First-principles data

We ran hybrid DFT (HSE06) on the trigonal BaZn2Bi2 (10-11) surface (space group P-3m1) (film thickness 3.6 Å) and found that its calculated band gap is 0.6 eV.

We ran DFT (r2SCAN) on the trigonal Al3BN2P2 (11-20) surface (space group P3m1) (film thickness 8.2 Å) and found that its calculated band gap is 1.5 eV.

We ran PBEsol+D3(BJ) on the cubic Ca6Sn2O (111) surface (space group Fm-3m) (film thickness 16.9 Å) and found that its calculated band gap is 0.0 eV.

When MnCo2Al3 (space group P4/mmm) is calculated with PBEsol+DMFT, the calculated band gap is 0.0 eV.

When an ultrathin sheet of monoclinic Hf2Zr2S5Te3 (space group Pm) (3L) is calculated with HSE06+D3(BJ), the calculated band gap is 0.0 eV.

We ran HISS on monoclinic LaWN2 (space group C2/m) and found that its calculated band gap is 0.0 eV.

We ran hybrid DFT (HSE06) on the orthorhombic Au2InSn (100) surface (space group Pmmn) (film thickness 4.2 Å) and found that its calculated band gap is 0.0 eV.

When orthorhombic SbTaO4 (space group Cmc21) is calculated with DFT (r2SCAN), the calculated band gap is 3.0 eV. When SbTaO4 (Pna21) is measured, the band gap is 3.7 eV (powder, diffuse reflectance).

When the tetragonal Ba3Mg4La (110) surface (space group P4/mmm) (film thickness 8.8 Å) is calculated with HSEsol, the calculated band gap is 0.0 eV.

When the tetragonal CaTiIr2Ge (100) surface (space group I-4m2) (film thickness 8.1 Å) is calculated with HSE12s, the calculated band gap is 0.0 eV.

We ran DFT-PBEsol on tetragonal YSc4N5 (space group I4/m) and found that its calculated band gap is 0.0 eV.

We ran PBE0 on Cs3Ag2I (space group C2/c) and found that its calculated band gap is 2.7 eV.

When the orthorhombic V7Ru5 (010) surface (space group Cmmm) (film thickness 12.6 Å) is calculated with HISS, the calculated band gap is 0.0 eV.

When the (110) surface of Ti4FePd3 (space group P4/mmm) (4.0 Å film) is calculated with DFT-PBEsol, the calculated band gap is 0.0 eV.

We ran HSE03 on Pd5Ag (space group P4/mmm) and found that its calculated band gap is 0.0 eV.

We ran hybrid DFT (HSE06) on orthorhombic KTlCu2Cl4 (space group I222) and found that its calculated band gap is 4.0 eV.